Calculations on Nb16CuPt in Cmmm (+1.6% biaxial strain in the (010) plane) with r2SCAN yield a lattice parameter a of 10.09 angstrom, a cell parameter along the b axis of 13.53 angstrom, a lattice parameter c of 4.671 angstrom, a crystal density of 9.089 g/cm³, an average nearest-neighbor distance of 2.777 angstrom and a shortest Pt nearest-neighbour distance of 2.809 angstrom. With PBEsol, we obtain for Pd1 Sn1 U1 in P6_3/mmc, hexagonal a lattice parameter a of 4.914 angstrom, a lattice parameter c of 5.670 angstrom, a crystal density of 12.97 g/cm³, an average nearest-neighbor distance of 2.835 angstrom and a shortest interatomic distance involving Pd of 2.835 angstrom. In the lab, Pd1 Sn1 U1 (P63/mmc) shows a = 4.608, c = 7.31 Å (CaIn2 type, X-ray diffraction). Calculations on Fe2 Pd7 in Fmmm, orthorhombic (spins ferromagnetic) with PBEsol yield a lattice parameter a of 3.853 angstrom, a cell parameter along the b axis of 11.29 angstrom, a lattice parameter c of 11.60 angstrom, a crystal density of 11.28 g/cm³ and an average nearest-neighbor distance of 2.643 angstrom. Calculations on Al1 Ga1 In6 N8 in P3m1, trigonal (+2.4% biaxial strain in the (0001) plane) with r2SCAN yield a lattice parameter a of 7.051 angstrom, a lattice parameter c of 5.482 angstrom, a crystal density of 6.316 g/cm³, an average nearest-neighbor distance of 2.026 angstrom, a shortest N nearest-neighbour distance of 1.885 angstrom and a distance from nitrogen to the furthest atom in its first coordination sphere of 2.210 angstrom. With PBEsol, we obtain for Al1 B1 N2 in P-4m2, tetragonal (-1.5% biaxial strain in the (110) plane) a lattice parameter a of 2.790 angstrom, a lattice parameter c of 8.100 angstrom, a crystal density of 3.467 g/cm³, an average nearest-neighbor distance of 1.702 angstrom, a shortest N nearest-neighbour distance of 1.628 angstrom and a distance from nitrogen to the furthest atom in its first coordination sphere of 1.830 angstrom. With HSE06, we obtain for Pb5Hf3Ti2O15 in R3m a lattice parameter a of 5.722 angstrom, a lattice parameter c of 35.60 angstrom, a crystal density of 9.412 g/cm³, an average nearest-neighbor distance of 2.059 angstrom, a shortest Pb nearest-neighbour distance of 2.412 angstrom and a distance from lead to the furthest atom in its first coordination sphere of 2.549 angstrom. With r2SCAN+D3(BJ), we obtain for C18H10F2N2O4 in P-1, triclinic (at 3 GPa) a lattice parameter a of 3.751 angstrom, a cell parameter along the b axis of 7.995 angstrom, a lattice parameter c of 10.83 angstrom, a crystal density of 1.887 g/cm³, an average nearest-neighbor distance of 1.172 angstrom and a volume strain ε_V of -11.81 %. Calculations on W4CuAgGa2 in Pm (+3% biaxial strain in the (001) plane) with r2SCAN yield a lattice parameter a of 4.508 angstrom, a cell parameter along the b axis of 3.276 angstrom, a lattice parameter c of 8.639 angstrom, a crystal density of 13.63 g/cm³, an average nearest-neighbor distance of 2.643 angstrom and a shortest Ga nearest-neighbour distance of 2.605 angstrom. Calculations on carbon diselenide (CSe2) in P4_2/mnm, tetragonal (at 2 GPa) with HSE06+D3 yield a lattice parameter a of 5.204 angstrom, a lattice parameter c of 5.858 angstrom, a crystal density of 3.558 g/cm³, an average nearest-neighbor distance of 1.681 angstrom, a shortest Se nearest-neighbour distance of 1.681 angstrom and a distance from selenium to the furthest atom in its first coordination sphere of 1.681 angstrom. With HSE06, we obtain for tetragonal zircon BiVO4 in I41/amd a lattice parameter a of 7.311 angstrom, a lattice parameter c of 6.419 angstrom, a crystal density of 6.270 g/cm³, an average nearest-neighbor distance of 1.820 angstrom, a shortest V nearest-neighbour distance of 1.705 angstrom and a distance from vanadium to the furthest atom in its first coordination sphere of 1.705 angstrom. In the lab, it shows a = 7.303 Å (dreyerite, zircon type, single crystal, X-ray diffraction) and a density of 6.25 g/cm³ (dreyerite, X-ray). Calculations on Hf2 Se10 Sn2 Zr1 in P-3m1, trigonal with HSE06+D3 yield a lattice parameter a of 3.775 angstrom, a lattice parameter c of 31.73 angstrom, a crystal density of 6.258 g/cm³, an average nearest-neighbor distance of 2.679 angstrom, a shortest Hf nearest-neighbour distance of 2.668 angstrom and a distance from hafnium to the furthest atom in its first coordination sphere of 2.669 angstrom. Calculations on C9H5N in P-1, triclinic (+3% biaxial strain in the (010) plane) with r2SCAN+D3(BJ) yield a lattice parameter a of 3.873 angstrom, a cell parameter along the b axis of 8.745 angstrom, a lattice parameter c of 10.46 angstrom, a crystal density of 1.241 g/cm³, an average nearest-neighbor distance of 1.147 angstrom and a shortest H nearest-neighbour distance of 1.077 angstrom. With rVV10, we obtain for O4 S1 in C2/c, monoclinic a lattice parameter a of 8.462 angstrom, a crystal density of 2.261 g/cm³, an average nearest-neighbor distance of 1.492 angstrom and a lattice parameter β (conventional cell) of 118.1 deg. Calculations on Ag1 Ni3 Sb1 Sn2 in Cm, monoclinic (+3% biaxial strain in the (100) plane) with r2SCAN yield a lattice parameter a of 11.73 angstrom, a cell parameter along the b axis of 4.247 angstrom, a lattice parameter c of 5.205 angstrom, a crystal density of 8.638 g/cm³, an average nearest-neighbor distance of 2.555 angstrom and a shortest Ni nearest-neighbour distance of 2.509 angstrom. Calculations on Cu1 Ga2 Hf2 Ni3 in P3m1, trigonal (-0.75% uniaxial strain along [0001]) with r2SCAN yield a lattice parameter a of 4.077 angstrom, a lattice parameter c of 7.897 angstrom, a crystal density of 10.75 g/cm³, an average nearest-neighbor distance of 2.486 angstrom, a shortest Ni nearest-neighbour distance of 2.408 angstrom and a distance from nickel to the furthest atom in its first coordination sphere of 2.729 angstrom. Calculations on Al1 As1 In6 Sb6 in R3m, rhombohedral (at 2 GPa) with r2SCAN yield a lattice parameter a of 4.495 angstrom, a lattice parameter c of 77.11 angstrom, a crystal density of 5.618 g/cm³, an average nearest-neighbor distance of 2.724 angstrom and an In-site bond length averaged over the 4 nearest neighbours of 2.764 angstrom. Calculations on Mg2 Se4 Sn1 Zn1 in C2/m, monoclinic with r2SCAN yield a lattice parameter a of 13.14 angstrom, a cell parameter along the b axis of 3.943 angstrom, a lattice parameter c of 6.853 angstrom, a crystal density of 5.211 g/cm³, an average nearest-neighbor distance of 2.745 angstrom and a lattice parameter β (conventional cell) of 100.1 deg. With PBEsol, we obtain for HfNi3Si4 in Pm a lattice parameter a of 4.971 angstrom, a cell parameter along the b axis of 3.467 angstrom, a lattice parameter c of 6.511 angstrom, a crystal density of 7.148 g/cm³, an average nearest-neighbor distance of 2.340 angstrom and a lattice parameter β (conventional cell) of 104.8 deg. With r2SCAN, we obtain for Fe1 I1 Na1 O6 in P312, trigonal (at 5 GPa) a lattice parameter a of 4.946 angstrom, a lattice parameter c of 4.832 angstrom, a crystal density of 4.893 g/cm³, an average nearest-neighbor distance of 1.920 angstrom and a Na-site bond length averaged over the 6 nearest neighbours of 2.312 angstrom. With HSE06, we obtain for Mg1 S2 Zn1 in Pmc2_1, orthorhombic (-1.2% uniaxial strain along [010]) a lattice parameter a of 3.940 angstrom, a cell parameter along the b axis of 6.727 angstrom, a lattice parameter c of 6.395 angstrom, a crystal density of 3.014 g/cm³, an average nearest-neighbor distance of 2.370 angstrom and a shortest S nearest-neighbour distance of 2.342 angstrom. With r2SCAN+D3(BJ), we obtain for Mo1 Nb1 Se4 in P-3m1, trigonal (-0.75% uniaxial strain along [11-20]) a lattice parameter a of 3.378 angstrom, a lattice parameter c of 25.83 angstrom, a crystal density of 6.598 g/cm³, an average nearest-neighbor distance of 2.557 angstrom, a shortest Mo nearest-neighbour distance of 2.538 angstrom and a distance from molybdenum to the furthest atom in its first coordination sphere of 2.546 angstrom. With r2SCAN, we obtain for AgCNS in C2/c (-1.5% uniaxial strain along [100]) a lattice parameter a of 8.532 angstrom, a cell parameter along the b axis of 8.142 angstrom, a lattice parameter c of 8.205 angstrom, a crystal density of 3.875 g/cm³, an average nearest-neighbor distance of 1.525 angstrom and a shortest S nearest-neighbour distance of 1.638 angstrom. Measurements on AgCNS (C2/c) find a = 8.774, b = 7.972, c = 8.182 Å (X-ray diffraction, on the paper's own axes). Measurements on unstrained AgCNS (C2/c) find a density of 3.746 g/cm³. With HSE06, we obtain for RhBiSe in P213 a lattice parameter a of 6.292 angstrom, a crystal density of 10.42 g/cm³, an average nearest-neighbor distance of 2.588 angstrom, a shortest Se nearest-neighbour distance of 2.542 angstrom and a distance from selenium to the furthest atom in its first coordination sphere of 2.727 angstrom. As measured, it has a = 6.283 Å and a density of 10.47 g/cm³ (pyrite type, 298 K, ordered, X-ray density). With HSE06, we obtain for Cl6 Fr2 Te1 in Fm-3m, cubic a lattice parameter a of 10.87 angstrom, a crystal density of 4.071 g/cm³, an average nearest-neighbor distance of 2.831 angstrom, a shortest Te nearest-neighbour distance of 2.540 angstrom and a distance from tellurium to the furthest atom in its first coordination sphere of 2.540 angstrom. Calculations on Al1 Eu2 Zn7 in P-4m2, tetragonal with PBEsol yield a lattice parameter a of 4.177 angstrom, a lattice parameter c of 10.62 angstrom, a crystal density of 7.065 g/cm³, an average nearest-neighbor distance of 2.633 angstrom, a shortest Al nearest-neighbour distance of 2.547 angstrom and a distance from aluminum to the furthest atom in its first coordination sphere of 2.547 angstrom. With PBEsol, we obtain for Co4 Cu1 Ni3 in P2/m, monoclinic (-1% uniaxial strain along [010]) a lattice parameter a of 4.306 angstrom, a cell parameter along the b axis of 2.415 angstrom, a lattice parameter c of 8.145 angstrom, a crystal density of 9.450 g/cm³, an average nearest-neighbor distance of 2.415 angstrom and a shortest Ni nearest-neighbour distance of 2.415 angstrom. With HSE06+D3, we obtain for Cl8 F3 H1 La4 in Imm2, orthorhombic (at 0.5 GPa) a lattice parameter a of 4.117 angstrom, a cell parameter along the b axis of 25.59 angstrom, a lattice parameter c of 7.155 angstrom, a crystal density of 3.953 g/cm³, an average nearest-neighbor distance of 2.653 angstrom and a shortest H nearest-neighbour distance of 2.325 angstrom. With r2SCAN, we obtain for Bi1 Co2 Mg1 O6 in R3, rhombohedral (-1% biaxial strain in the (0001) plane) a lattice parameter a of 5.128 angstrom, a lattice parameter c of 13.15 angstrom, a crystal density of 7.441 g/cm³, an average nearest-neighbor distance of 1.941 angstrom, a shortest Mg nearest-neighbour distance of 2.069 angstrom and a distance from magnesium to the furthest atom in its first coordination sphere of 2.115 angstrom. With rVV10, we obtain for As1 F1 O1 in P2_1, monoclinic a lattice parameter a of 4.000 angstrom, a cell parameter along the b axis of 4.503 angstrom, a lattice parameter c of 5.542 angstrom, a crystal density of 3.675 g/cm³, an average nearest-neighbor distance of 1.823 angstrom and a lattice parameter β (conventional cell) of 95.64 deg. With PBEsol, we obtain for AmBr2 in P21/c (remark: doubtful) a lattice parameter a of 6.873 angstrom. With r2SCAN, we obtain for Au1 V2 in C2/m, monoclinic (+1% biaxial strain in the (100) plane) a lattice parameter a of 9.277 angstrom, a cell parameter along the b axis of 3.203 angstrom, a lattice parameter c of 6.258 angstrom, a crystal density of 11.22 g/cm³, an average nearest-neighbor distance of 2.563 angstrom and a shortest V nearest-neighbour distance of 2.477 angstrom. Calculations on NaAgZnSnS4 in I-4 with HSE06 yield a lattice parameter a of 5.488 angstrom, a lattice parameter c of 12.74 angstrom, a crystal density of 3.837 g/cm³, an average nearest-neighbor distance of 2.444 angstrom, a shortest Zn nearest-neighbour distance of 2.373 angstrom and a distance from zinc to the furthest atom in its first coordination sphere of 2.373 angstrom.